Calculated properties

Calculations on La4Co3IrGe4 [I-42m] with HSE06 yield a theoretical band gap of 0.0 eV. Calculations on Au2ZnGe [Fm-3m] with SOGGA yield a theoretical band gap of 0.0 eV. Calculations on Cd2Sb2O7 [Fd-3m] with HSE06 yield a theoretical band gap of 2.3 eV. With HLE17, we obtain for ilmenite-type CaSnO3 a theoretical band gap of 3.8 eV. In the lab, CaSnO3 (R-3) shows a band gap of 4.4 eV (powder, optical absorption). With r2SCAN+rVV10, we obtain for Zr3PtSe8 [P-3m1] (pressurized to 3 GPa) a theoretical band gap of 0.0 eV. Calculations on Be2PbZnTe4 [P3m1] (keeping the Be2HgZnTe4 lattice) with HSE06 yield a theoretical band gap of 1.0 eV. Calculations on ScGa2N3 [Immm] with PBEsol yield a theoretical band gap of 1.6 eV. Calculations on HfSnS4 [P3m1] with mBEEF yield a theoretical band gap of 1.6 eV. Calculations on SnS [Cmc2_1] (-3% equibiaxial strain in (001)) with optB88-vdW yield a theoretical band gap of 1.0 eV. Experiment gives unstrained SnS (Pnma) a band gap of 1.06 eV (single crystal, 300 K, indirect, XPS and IPES). With HSE06, we obtain for Zr2Au [I4/mcm] a theoretical band gap of 0.0 eV. With GW (G0W0@r2SCAN), we obtain for CuAgIn2S2Se2 [P1] a theoretical band gap of 0.5 eV. With LAK, we obtain for SrAgSb [P63/mmc] a theoretical band gap of 0.2 eV. Calculations on ordered Cd0.5Zn0.5Te [R3m] with DD-r2SCANH yield a theoretical band gap of 1.8 eV. With r2SCAN+rVV10, we obtain for ordered TiS1.5Te0.5 [Pmn2_1] a theoretical band gap of 0.0 eV. Calculations on MgIr2Ga [P4/mmm] (+1.5% equibiaxial strain in (100)) with HSE06 yield a theoretical band gap of 0.0 eV. Calculations on CuAl3 [Pm-3m] with HSE06 yield a theoretical band gap of 0.0 eV.